Calculated properties

With r²SCAN+rVV10, we obtain for GdHBr [R3m, no. 160] a volume per atom of 20.0 Å³/atom.

With r²SCAN+rVV10, we obtain for bismuth aluminum oxide (BiAlO$_3$) [R-3, no. 148] a magnetic moment per atom of 0.00 Bohr magnetons per atom.

Calculations on LaAgOS [P4/nmm, no. 129] with GGA-PBE yield a volume per atom of 19.0 Å³/atom. Experimentally, it has a volume of 18.53 Å³/atom (diffraction).

Calculations on the Ti-Os-Pt compound TiOsPt$_2$ [P4/mmm, no. 123] with r²SCAN yield a ΔE$_f$ of -0.65 eV per atom.

Calculations on GaZrSe3 [P3m1] with HSE yield a calculated E$_g$ (direct) of 1.53 eV.

Calculations on ordered Mg$_{0.5}$Cd$_{0.5}$S [I-42d, no. 122] with HSE yield a calculated VBM–CBM gap of 3.27 eV.

With r²SCAN, we obtain for vanadium chromium germanide (VCr$_2$Ge$_2$) [Pbcm, no. 57] a largest local moment of 2.96 Bohr magnetons, a spontaneous magnetization of 0.00 T, an absolute value of the spin polarization at E$_F$ of 0.0 % and a FM stabilisation energy against the most favourable competing order of -211.8 meV per magnetic atom.

Calculations on AgCuHgCl4 [I-4] with HSE yield a calculated VBM–CBM gap of 2.01 eV.